Compound & Symmetry & System & Theory & Remark & Atomic volume [Å³ per atom] & measured \\
\hline
La2Zn17 & R-3m & +2.25% [1-100] uniaxial strain & PBE & - & 17 & unstrained La2Zn17 (R-3m): volume 16.89 Å³/atom (diffraction) \\
tetragonal GeS2 & I-42d & - & LDA & - & 22 & volume 22.88 Å³/atom (diffraction) \\
SnHgSTe & Pmm2 & - & r2SCAN & - & 28 & - \\
rhombohedral MoS2 & - & - & GFN1-xTB (tight binding) & doubtful: it relaxed to a cell whose proportions differ from the given one's by over 8% & 18 & volume 17.68 Å³/atom (diffraction) \\
Ti4NbN5 & C2/m & +0.75% (100) biaxial strain & PBE & - & 10 & - \\
Cu & Fm-3m & - & GFN1-xTB (tight binding) & - & 14 & volume 11.81 Å³/atom (diffraction) \\
NbWCN & Pmm2 & - & r2SCAN & - & 11 & - \\
hexagonal diamond Si & P63/mmc & - & SCAN & - & 20 & Si (Fd-3m): volume 20.02 Å³/atom (298 K, diffraction) \\
MnP-type CrP & - & -0.75% (001) biaxial strain & r2SCAN & - & 12 & unstrained CrP (Pnma): volume 12.47 Å³/atom (diffraction) \\
WPt & Pmma & - & PBE & - & 16 & - \\
TiTaAlC & P-6m2 & under 8 GPa pressure & MACE-MPA-0 (machine-learned potential) & - & 14 & - \\
Co2P & Pnma & +1.2% (100) biaxial strain & PET-OMat-S (machine-learned potential) & - & 11 & unstrained Co2P (Pnma): volume 10.92 Å³/atom (diffraction) \\